Simulation summary

According to SG4, orthorhombic Cd3HgSSe3 (Amm2) has a shear modulus (Hill average) of 14.81 GPa, a Young's modulus (Hill average) of 40.67 GPa, a Poisson's ratio (Hill average) of 0.373, a longitudinal speed of sound in a polycrystal of 3.468 km/s, a transverse speed of sound in a polycrystal of 1.561 km/s and an elastic Debye temperature of 173.5 K.

According to r²SCAN, Sr3CaNi4C4 (I-42m) has a density of 4.685 g/cm³, a mean distance to the nearest neighbour of 2.098 Å, a lattice constant a of 5.114 Å, a lattice constant c of 15.88 Å, a mean distance from Ca to its 4 nearest neighbours of 2.613 Å and a mean distance from Sr to its 4 nearest neighbours of 2.709 Å.

According to SCAN, MgY3C (Pm-3m) (on the lattice of MgY3O) has a density of states within about 0.2 eV of the Fermi level of 1.244 states/eV per atom.

At the HSEsol+SOC level, monoclinic MgCu2GeSe3Te (Cm) shows a computed smallest direct gap of 1.063 eV and a hole mass (harmonic mean over directions) of 0.254 m_e.

At the r2SCAN+D3(BJ)-ATM level, trigonal calcium nitride (Ca3N2) (P-3m1) (+2.4% (10-10) biaxial strain) shows a computed smallest direct gap of 2.533 eV. In experiments on unstrained Ca3N2 (α, anti-bixbyite, Ia-3), the band gap is 1.55 eV.

According to r2SCAN+D3(BJ)-ATM, orthorhombic potassium niobate (KNbO3) (Amm2) (remark: without LO-TO splitting) has a top optical phonon of 598 cm-1. In experiments on it, the highest zone-centre phonon is 602 cm⁻¹ (orthorhombic perovskite, ceramic, 300 K, Raman scattering).

At the PBEsol+DMFT level, hexagonal hafnium titanium silicide (HfTiSi) (P-62m) shows a largest lasting moment of a d shell in the paramagnet of 0.083 μB, a largest instantaneous moment of a d shell of 1.627 μB and a mass enhancement of the quasiparticles of 1.102.

According to SevenNet-l3i5 (machine-learned potential), Rb5HBr3F (Cm) has a shear modulus (Hill average) of 6.72 GPa, a Young's modulus (Hill average) of 17.13 GPa, a Poisson's ratio (Hill average) of 0.275, a longitudinal speed of sound in a polycrystal of 2.678 km/s, a transverse speed of sound in a polycrystal of 1.491 km/s and an elastic Debye temperature of 147.3 K.

At the LDA level, cubic CoV intermetallic (Pm-3m) shows a volume of 11.2 Å³/atom.

At the r²SCAN level, rhombohedral HgCd3S3Se (R3m) shows a hole mass (harmonic mean over directions) of 0.242 m_e.

At the N12 level, tetragonal manganese zinc selenide (MnZn3Se4) (P-42m) shows a largest spin moment on one atom of 4.136 μB.

According to GGA-PBEsol, tetragonal Ag2CuRu intermetallic (I-4m2) has a bulk modulus of 154 GPa.